Calculated properties

| formula | symmetry | system | theory | result | expt. |
|---|---|---|---|---|---|
| tetragonal Pb₂HfNbO₆ | P4/mmm | under uniaxial strain of -0.5% in the [001] direction | PBEsol | unit cell dimension a 4.084 angstrom; lattice parameter c 8.128 angstrom; density 9.578 g/cc; mean NN distance 2.193 angstrom; shortest O nearest-neighbour distance 1.993 angstrom; d_max from O to its first coordination shell 2.071 angstrom | - |
| monoclinic CuMnO₂ | C2/m | under uniaxial strain of -1.5% in the [010] direction | PBEsol | unit cell dimension a 5.547 angstrom; lattice parameter b 2.832 angstrom; lattice parameter c 5.858 angstrom; density 5.584 g/cc; mean NN distance 1.846 angstrom; shortest O nearest-neighbour distance 1.821 angstrom | CuMnO2 (C2/m): a = 5.592, b = 2.883, c = 5.892 Å (on the paper's own axes); unstrained CuMnO2 (crednerite, C2/m): density = 5.34 g/cm³ |
| rhombohedral TiSn₃S₈ | R3̄m | under uniaxial strain of +1% in the [11̄00] direction | r2SCAN | volume 23.0 Å3/atom | - |
| Mg4TeSe3 | R3m | - | PBE | K0 41 GPa | - |